DFT results

Task: estimate the optB88-vdW result for OsTi3 (space group Immm, No. 71).
Answer: volume 15.7 Å³ per atom

Q: What does HSE06 hybrid DFT give for W3Si4 (space group I4/mmm, No. 139)?
A: The volume is 13.7 Å³ per atom.

Task: estimate the DFT (PBEsol) result for ZrZnO3 (space group R-3, No. 148).
Answer: volume 11.6 Å³ per atom

Task: estimate the GAM result for Ag2KCl3 (space group Immm, No. 71).
Answer: volume 27.9 Å³ per atom

Experimentally, ZnNaSb (P4/nmm) has a volume of 24.61 Å³/atom (diffraction).
Q: What does MACE-MPA-0 (machine-learned potential) give for ZnNaSb (space group F-43m, No. 216)?
A: The volume is 25.5 Å³ per atom.

Task: estimate the r2SCAN+D3(BJ) result for MgBaB2O5 (space group C2, No. 5) (under biaxial strain of -1% in the (100) plane).
Answer: volume 12.7 Å³ per atom

Q: What does r2SCAN meta-GGA give for SnZn4S5 (space group Imm2)?
A: The volume is 21.7 Å³ per atom.

Task: estimate the r2SCAN+D3(BJ)-ATM result for Ga2CuLiSe4 (space group I-42m, No. 121).
Answer: volume 22.0 Å³ per atom

Task: estimate the r2SCAN meta-GGA result for InIrMn2 (space group F-43m, No. 216) (remark: not the ground state).
Answer: volume 15.9 Å³ per atom

Task: estimate the DFT-LDA result for CaY2SnC (space group P4/mmm).
Answer: volume 22.3 Å³ per atom

Q: What does DFT-LDA give for Al2GaAs2Sb (space group I-4m2, No. 119)?
A: The volume is 24.2 Å³ per atom.

As measured, AuCu (P4/mmm) has a volume of 14.39 Å³/atom (diffraction).
Task: estimate the PET-OMat-S (machine-learned potential) result for AuCu (space group P6/mmm, No. 191).
Answer: volume 16.9 Å³ per atom

Q: What does DFT (PBEsol) give for Ga3AlAs4 (space group Pm)?
A: The volume is 22.7 Å³ per atom.

Task: estimate the PET-OMat-S (machine-learned potential) result for Be3CdS4 (space group P-43m).
Answer: volume 17.1 Å³ per atom

Q: What does r2SCAN meta-GGA give for GaAg3 (space group Pm-3m, No. 221)?
A: The volume is 16.9 Å³ per atom.

Task: estimate the r2SCAN+SOC result for PtTa (space group Cmcm, No. 63) (under biaxial strain of -1.5% in the (010) plane).
Answer: volume 16.3 Å³ per atom